r²SCAN predicts that Al₄ScSb₂P₃ (P1, triclinic) has a hole mass (harmonic mean over directions) of 0.625 m_e, a shear modulus (Hill average) of 27.72 GPa, a Young's modulus (Hill average) of 73.25 GPa, a highest zone-centre vibration of the computed cell of 412.8 cm⁻¹, an energy of mixing from ScAl4P5 and ScAl4Sb5 in the I-4 structure of 37.70 meV/atom and a Poisson's ratio (Hill average) of 0.321.

LDA gives CSi5 (I-4m2) (remark: doubtful: it includes the strain energy of another functional's geometry) a formation energy of 0.2 eV per atom.

PBEsol gives Al₅Cu₃ (Cmm2, orthorhombic) an electron-phonon coupling constant λ of 0.344 and an electrons' mean free path at 300 K of 13.86 nm.

rVV10 predicts that ordered W₀.₂₅Mo₀.₇₅Te₂ (Imm2, orthorhombic) ((010) in-plane biaxial strain of +1.5%) has an energy relative to the unstrained cell of 4.959 meV/atom and a mean in-plane stress, positive in tension of 1.952 GPa.

r²SCAN gives IrRuZrSi₂ (I-4m2, tetragonal) a resistivity from phonons at 300 K (in the basal plane) of 32.50 μΩ cm, a resistivity from phonons at 300 K (along c) of 15.34 μΩ cm, an electron-phonon coupling constant λ of 0.433 and an electrons' mean free path at 300 K of 6.321 nm.

revTPSS gives Mn₂AuLa (R3m, rhombohedral) (remark: not the ground state) a net magnetic moment of 1.9 μB per atom.

MS-B86bl predicts that Zn₃STe₂ (P-3m1, trigonal) has a theoretical band gap of 0.0 eV.

HSE06 gives NiTa (P4/nmm, tetragonal) ((001) in-plane biaxial strain of +1.5%) a density of states within about 0.2 eV of the Fermi level of 0.412 states/eV per atom, a mean Fermi velocity of 5.578 10⁵ m/s, an energy relative to the unstrained cell of 6.997 meV/atom and a mean in-plane stress, positive in tension of 5.175 GPa.

PBEsol predicts that MgBa₂Se₂Cl₂ (I4/mmm, tetragonal) (same cell size and shape as Ba₂MgS₂Cl₂) has a mean electronic relative permittivity of 4.617, a long-wavelength refractive index (mean over directions) of 2.149 and a birefringence (extraordinary less ordinary index) of -0.111.

PBEsol predicts that rhombohedral FeLaO₃ ((0001) in-plane biaxial strain of -1.2%) has a density of states within about 0.2 eV of the Fermi level of 0.550 states/eV per atom, a spin polarisation near the Fermi level of -60.30 % and a largest spin moment on one atom of 2.388 μB. As measured, unstrained FeLaO3 (orthorhombic perovskite, Pnma) has an ordered moment of 4.6 μB (for Fe).

PET-MAD-S 1.6 (machine-learned potential) predicts that NiRh₂YB (P4/mmm, tetragonal) (-1% [100] uniaxial strain) has a lowest optical phonon at the zone centre (negative if imaginary) of 63.46 cm⁻¹.

vdW-DF-C09 predicts that Li₂O (P4₂/mnm, tetragonal) (-1.5% [100] uniaxial strain) has a volume of 10 Å³ per atom. When unstrained Li2O (Fm-3m) is measured, the volume is 8.19 Å³/atom (diffraction).

PET-MAD-S 1.6 (machine-learned potential) gives Sr₂GeS₄ (P2₁/m, monoclinic) a volume of 25 Å³ per atom.

HISS gives Ga₃CuLa (Fmm2, orthorhombic) a volume of 19 Å³ per atom. Measurements on Ga3CuLa (I4mm) find a volume of 19.17 Å³/atom (293 K, diffraction).

HSE06 predicts that Zn₂HgCdSe₄ (P3m1, trigonal) has a theoretical band gap of 1.1 eV.

rev-vdW-DF2 gives Rb2TaSBr5 (I4mm) (remark: doubtful) a mean electron effective mass of 1.18 electron masses.

PBEsol gives TiZrW₂N₄ (P3m1, trigonal) a resistivity at 300 K of 58 μΩ cm.

r²SCAN predicts that VAuO₃ (Cm, monoclinic) has a lowest optical phonon at the zone centre (negative if imaginary) of 108.0 cm⁻¹, a mean electronic relative permittivity of 5.784 and a long-wavelength refractive index (mean over directions) of 2.405.

PBEsol predicts that SiO₂ (Ibam, orthorhombic) (biaxially strained by -3.6% in the (010) plane, cell otherwise fixed) has a static dielectric constant of 5. Measurements on unstrained SiO2 (phase not stated) find a static permittivity of 3.9.

DD-PBE0 gives ordered In₀.₇₅Al₀.₂₅P (R3m, rhombohedral) (sheared by +2.25% between the [11-20] and [0001] axes) a theoretical band gap of 1.7 eV. In experiments on In0.75Al0.25P (alloy, P63mc), the band gap is 2.05 eV (nanostructure, 300 K, cathodoluminescence).

PET-OMAD-S (machine-learned potential) gives B1 ZnO ((110) in-plane biaxial strain of -0.75%) an energy relative to the unstrained cell of 1.046 meV/atom and a mean in-plane stress, positive in tension of -2.304 GPa.

r²SCAN predicts that CaLi₄N₂ (R-3m, rhombohedral) (remark: doubtful) has a formation energy of -0.3 eV per atom.

PBEsol predicts that D022 Ni₃Nb (+1% [110] uniaxial strain) has a density of states within about 0.2 eV of the Fermi level of 0.421 states/eV per atom, a mean Fermi velocity of 4.002 10⁵ m/s, an energy relative to the unstrained cell of 1.040 meV/atom and a uniaxial stress, positive in tension of 2.704 GPa.

r²SCAN gives InPt₂F₈ (C2/m, monoclinic) (biaxially strained by +3% in the (010) plane, cell otherwise fixed) a density of states within about 0.4 eV of the Fermi level of 0.213 states/eV per atom.